{"formula": "W5Ge3", "sg": "P63/mcm", "case": "+1.5% biaxial strain in the (0001) plane", "xc": "DFT-PBEsol", "unit-cell edge length a [angstrom]": 7.475, "c-axis length [angstrom]": 5.087, "density ρ [g cm⁻³]": 15.34, "⟨d_NN⟩ [angstrom]": 2.565, "minimum first-shell coordination distance d_min of W [angstrom]": 2.544, "longest W bond length in the first coordination shell [angstrom]": 3.243}
{"formula": "PbSiP2", "sg": "R3m", "case": "+0.8% biaxial strain in the (0001) plane", "xc": "PBE+D3(BJ)", "unit-cell edge length a [angstrom]": 3.764, "c-axis length [angstrom]": 25.23, "density ρ [g cm⁻³]": 4.783, "⟨d_NN⟩ [angstrom]": 2.347, "minimum first-shell coordination distance d_min of P [angstrom]": 2.193, "longest P bond length in the first coordination shell [angstrom]": 2.359}
{"formula": "SnPt3Se8", "sg": "No. 12", "case": "-1% biaxial strain in the (100) plane", "xc": "PBE+D3(BJ)", "unit-cell edge length a [angstrom]": 21.56, "lattice parameter b [angstrom]": 3.762, "c-axis length [angstrom]": 6.509, "density ρ [g cm⁻³]": 8.797, "⟨d_NN⟩ [angstrom]": 2.540, "minimum first-shell coordination distance d_min of Se [angstrom]": 2.517}
{"formula": "GaAlAsSb", "sg": "P3m1", "xc": "DFT-PBEsol", "unit-cell edge length a [angstrom]": 4.175, "c-axis length [angstrom]": 6.884, "density ρ [g cm⁻³]": 4.689, "⟨d_NN⟩ [angstrom]": 2.521}
{"formula": "SnGeSi10", "sg": "No. 8", "xc": "DFT-PBEsol", "unit-cell edge length a [angstrom]": 17.09, "lattice parameter b [angstrom]": 3.916, "c-axis length [angstrom]": 7.838, "density ρ [g cm⁻³]": 3.071, "⟨d_NN⟩ [angstrom]": 2.375, "lattice parameter β (conventional cell) [degrees]": 103.3}
{"formula": "Ba3Al2Si2", "sg": "No. 71", "xc": "DFT-PBEsol", "unit-cell edge length a [angstrom]": 4.260, "lattice parameter b [angstrom]": 5.004, "c-axis length [angstrom]": 19.84, "density ρ [g cm⁻³]": 4.100, "⟨d_NN⟩ [angstrom]": 2.931, "minimum first-shell coordination distance d_min of Si [angstrom]": 2.524, "expt.": "a = 4.204, b = 5.081, c = 19.57 Å (diffraction, on the paper's own axes)"}
{"formula": "PtHgIn", "sg": "No. 156", "case": "P3m1 order with 67% unlike pairs", "xc": "DFT (r2SCAN)", "unit-cell edge length a [angstrom]": 4.589, "c-axis length [angstrom]": 10.96, "density ρ [g cm⁻³]": 12.72, "⟨d_NN⟩ [angstrom]": 2.766}
{"formula": "iron arsenic sulfide (FeAsS)", "sg": "No. 14", "xc": "DFT-PBEsol", "unit-cell edge length a [angstrom]": 5.655, "lattice parameter b [angstrom]": 5.587, "c-axis length [angstrom]": 5.678, "density ρ [g cm⁻³]": 6.509, "⟨d_NN⟩ [angstrom]": 2.222, "lattice parameter β (conventional cell) [degrees]": 112.2, "expt.": "a = 5.761, b = 5.684, c = 5.767 Å (single crystal, 298 K, single-crystal X-ray diffraction, on the paper's own axes), density = 6.1 g/cm³ (arsenopyrite)"}